Calculated properties

Task: estimate the PBEsol result for SrAuSb (P-6m2) (ε_[11-20] = -0.8%, uniaxial).
Answer: lowest optical phonon at the zone centre (negative if imaginary) 27.49 cm⁻¹

Task: estimate the LAK result for Na2TeCl4I2 (I4/m) (remark: doubtful).
Answer: hole mass (harmonic mean over directions) 0.195 m_e

Q: What does PBEsol+D3(BJ) give for AgNO3 (R-3c)?
A: The volume is 12.4 Å³ per atom.
As measured, AgNO3 (Pbca) has a volume of 12.97 Å³/atom (diffraction).

Q: What does PBEsol give for Sr₂Mg₂Pd₂Sn₃Ge (C2)?
A: The volume is 23.4 Å³ per atom.

Q: What does HISS give for Mn₂OsSi (F-43m) (remark: not the ground state)?
A: The bulk modulus is 190 GPa.

Task: estimate the r2SCAN result for In₂Ga₄AsP₃Bi₂ (C2).
Answer: energy of formation -0.22 eV per atom

Task: estimate the r2SCAN result for ScAlN₂ (R3m) ((11-20) plane strained biaxially by -3%, remaining dimensions unchanged).
Answer: mean distance to the nearest neighbour 1.903 Å, shortest distance from Sc to its first shell of neighbours 2.000 Å and longest distance from Sc to its first shell of neighbours 2.087 Å

Q: What does r2SCAN-L give for Pd2AgGa2 (P-3m1)?
A: The density of states within about 0.2 eV of the Fermi level is 0.358 states/eV per atom.